Simulation summary

- Sc6SbAs3Se2 [C2, monoclinic]: DFT-PBEsol D(E) averaged from about 0.4 eV below to about 0.4 eV above EF 0.353 states/eV per atom, VRH shear modulus G 55.99 GPa, VRH Young's modulus 138.3 GPa, Poisson's ratio νH in the Hill approximation 0.235, polycrystalline longitudinal sound velocity 5.567 km/s, transverse elastic wave velocity in the polycrystal 3.275 km/s
- Ca2ReNi2 [C2/m, monoclinic]: DFT-r2SCAN transverse elastic wave velocity in the polycrystal 2.459 km/s, ΘD (elastic) 306.3 K
- Ni5PdCu2 [I4/mmm, tetragonal]: DFT (LDA) theoretical energy gap 0.00 eV
- Ti2AgAl3 [P3m1, trigonal]: PET-OMAD-S (machine-learned potential) VRH shear modulus G 15.55 GPa, VRH Young's modulus 44.36 GPa, second-order elastic constant C11 120.8 GPa, second-order elastic constant C12 98.76 GPa, second-order elastic constant C13 63.10 GPa, second-order elastic constant C33 215.8 GPa
- AcRhH6 [R-3m, rhombohedral], ε_biax = -1% in the (0001) plane: r²SCAN+D3(BJ)-ATM+SOC theoretical energy gap 2.58 eV
- SrPbFeNbO6 [F-43m, cubic]: DFT-r2SCAN (remark: not the ground state; doubtful: two programs disagree under PBEsol) total magnetic moment per atom 0.50 Bohr magnetons per atom
- MnGaGe [P4/nmm]: DFT-r2SCAN volume 15.8 Å3/atom
- CsRbV2N4 [F-43m, cubic], uniaxial [110] strain of +2%: AM05 strain energy 2.432 meV per atom, uniaxial stress (+ tensile, − compressive) 2.261 GPa
- YPd [Cmcm, orthorhombic]: DFT-r2SCAN D(E) averaged from about 0.2 eV below to about 0.2 eV above EF 0.650 states/eV per atom, Fermi velocity averaged over the Fermi surface 4.851 10⁵ m/s, isotropically averaged Drude plasma energy 4.792 eV, direction-averaged resistivity scaling figure of merit (ρ0λ) 12.38 10⁻¹⁶ Ω m²
- NiSe2 [P-3m1, trigonal]: rVV10 volume 19.0 Å3/atom; vs expt.: NiSe2 (Pa-3): volume = 17.65 Å³/atom (diffraction)
- Sr2PdAuN [P4/mmm]: PET-MAD-S 1.6 (machine-learned potential) K0 66 GPa
- PtGe2 [Fm-3m], on the lattice of PtSn2: HSE03 (remark: without LO-TO splitting) highest optical phonon frequency at Γ 81 cm⁻¹
- ScAlN2 [P-4m2], at 6 GPa: DFT-PBEsol volume 11.9 Å3/atom
- Pb2Cd2S3Se [R-3m, rhombohedral], under +2.4% shear between [1-100] and [0001]: DFT-PBEsol strain energy 1.511 meV per atom, σ_shear 0.871 GPa
- ZnBeSe2 [I-42d]: DD-r²SCANH theoretical minimum vertical band gap 4.078 eV
- BaAu2SiTe3Se [Cm, monoclinic]: DFT (LDA) (remark: doubtful: the gap is so narrow that the bands may be inverted) reciprocal of the direction-averaged inverse hole effective mass 0.456 m_0
- GaSc3N3As [P3m1]: HSE12s (remark: doubtful: the gap is so narrow that the bands may be inverted) reciprocal of the direction-averaged inverse hole effective mass 0.697 m_0
- Ga4SnSb2Se [I-42m, tetragonal]: SevenNet-l3i5+D3(BJ) (machine-learned potential) VRH shear modulus G 13.11 GPa, VRH Young's modulus 36.58 GPa, second-order elastic constant C11 75.30 GPa, second-order elastic constant C12 53.66 GPa, second-order elastic constant C13 49.58 GPa, second-order elastic constant C33 67.15 GPa
- Ta2Ni4Al5Ge [I4/mmm, tetragonal]: SevenNet-0 (machine-learned potential) VRH shear modulus G 30.72 GPa, VRH Young's modulus 87.51 GPa, highest Gamma-point phonon wavenumber of the calculated cell 356.1 cm⁻¹, Poisson's ratio νH in the Hill approximation 0.424, polycrystalline longitudinal sound velocity 5.382 km/s, transverse elastic wave velocity in the polycrystal 1.952 km/s
- ordered CdS0.2Se0.8 [R3m, rhombohedral]: DFT (LDA) heat of formation -0.55 eV per atom
- Y2ScRh3 [P4/mmm]: BEEF-vdW D(E) averaged from about 0.2 eV below to about 0.2 eV above EF 0.498 states/eV per atom
- LaAuAl [Imm2, orthorhombic]: optB88-vdW (remark: doubtful: it includes the strain energy of another functional's geometry) heat of formation -0.78 eV per atom
- SrGa4Se7 [C2/c, monoclinic]: DFT-HSE06 theoretical energy gap 1.82 eV
- ordered Zr1.5Ti0.5N [Amm2, orthorhombic]: DFT-r2SCAN heat of formation -1.37 eV per atom